First-principles data

Formula, Symmetry, System, Functional, Remark, Result, observed
In3Te2S, -, ultrathin sheet, HSE06@PBE, -, conduction band minimum below the vacuum level 3.55 eV, -
Ba, Fm-3m, "(111) surface, 3.6 Å film", DFT (LDA), -, N(E) within ~0.2 eV of E_F 3.969 states/eV per atom, -
GaAlAsSb (11-20), "P3m1, trigonal", 4.2 Å thick film, DFT-HSE06, -, conduction band minimum below the vacuum level 3.57 eV, -
NbWSe4, "Cm, monoclinic", "ultrathin sheet, 2 ML", r²SCAN+D3(BJ), -, energy of cleavage 0.51 J m-2, -
Ru2Co3AgAl6, "P-3m1, trigonal", "point defect Cd_Al (next to 3 Ag, 6 Al, 4 Co and 1 Ru), x_Cd = 5.56%", DFT-PBE, -, N(E) within ~0.4 eV of E_F 0.504 states/eV per atom; spin polarization near E_F -4.30 %; net spin magnetization integrated over the cell 3.479 μ_B; maximum atom-resolved spin moment 0.573 μ_B, -
LiFeP (100), "P4/nmm, tetragonal", 5.5 Å thick film, DFT (LDA), doubtful: it includes the strain energy of another functional's geometry, surface energy σ 1.97 J m-2, -
PdCo6AgIn4, "Pmm2, orthorhombic", -, DFT (LDA), -, N(E) within ~0.4 eV of E_F 1.219 states/eV per atom; spin polarization near E_F -51.97 %; maximum atom-resolved spin moment 1.381 μ_B, -
CuZr2, I4/mmm, "(001) surface, 5.5 Å film", DFT-r2SCAN, -, average nearest-neighbor distance ⟨d_NN⟩ 2.758 Å; slab thickness d between the centres of the outermost atoms 3.121 Å; shortest interatomic contact 2.758 Å, -
Pb2SnSSe2, "P3m1, trigonal", -, DFT-PBE, without LO-TO splitting, ω_max(Γ) 190 cm⁻¹, -
Ga3AlAs2Sb2 (11-20), "P3m1, trigonal", 10.5 Å thick film, DFT-PBE, -, calculated E_g 0.88 eV, -
Cu2Zn (001), "Cmcm, orthorhombic", 5.5 Å thick film, DFT-PBEsol, doubtful, N(E) within ~0.2 eV of E_F 0.279 states/eV per atom, -
Mg3SeTe2, "C2/m, monoclinic", -, DFT-r2SCAN, -, lattice parameter a 21.26 Å; lattice parameter b 4.096 Å; length of lattice vector c 7.097 Å; lattice angle β of the conventional cell 109.4 °, -
cubic PdSe2 (010), -, 6.3 Å thick film, optB86b-vdW, -, work function Φ 5.28 eV, "PdSe2 (puckered pentagonal layered, Pbca): work function 4.88 eV (film, 20 layers, Kelvin probe force microscopy)"
Al2AsSb, R3m, "(11-20) surface, 4.2 Å film", GLLB-SC, -, calculated minimum direct energy gap 3.145 eV, -
rock-salt NaCl (001), "Fm-3m, cubic", 5.6 Å thick film, vdW-DF-cx, -, ionization potential (IP) 6.56 eV, NaCl (Fm-3m): ionisation energy 9 eV
zinc-blende GaSb, F-43m, "Ge substituting for Sb, 1 in 16", DFT-r2SCAN, -, calculated largest energy gap near the Fermi level 0.444 eV; calculated energy gap between occupied and unoccupied states 0.000 eV, "undoped GaSb (zincblende, F-43m): band gap 0.75 eV (300 K)"
TiMoN2 (11-20), "P-6m2, hexagonal", 7.1 Å thick film, DFT-PBEsol, -, N(E) within ~0.2 eV of E_F 0.653 states/eV per atom, -
Ge5Si (010), "Imm2, orthorhombic", "6.1 Å slab, dangling bonds saturated with H", DFT (LDA), -, ionization potential (IP) 4.66 eV, -
Mg3NP, "Pnma, orthorhombic", "neutral point defect P_N, 40 atoms per supercell, pure elements as reference", DFT-PBE, -, energy of formation 2.60 eV, -
IrNiGe2 (100), "Pmn21, orthorhombic", 3.6 Å thick film, PW91, -, work function Φ 4.60 eV, -
CaSnF6, "R-3, rhombohedral", -, DFT-PBE, -, lattice parameter a 5.893 Å; length of lattice vector c 14.82 Å, -
PdPtS2, "I4122, tetragonal", -, DFT-PBEsol, -, G_Hill 26.41 GPa; VRH-averaged elastic modulus E 74.22 GPa; frequency of the highest optical mode at Γ in the computed cell 448.1 cm⁻¹; ΔE_mix vs. P42/mmc PtS and P42/mmc PdS -0.811 meV per atom; Poisson's ratio (Voigt–Reuss–Hill average) 0.405, -
TiMoIr3Co3, Pm, -, DFT-PBE, -, formation energy from the elements -0.35 eV per atom, -
BaCu2S2, I4/mmm, "(100) surface, 7.7 Å film", PET-MAD-S 1.6 (machine-learned potential), -, surface energy σ 0.76 J m-2, -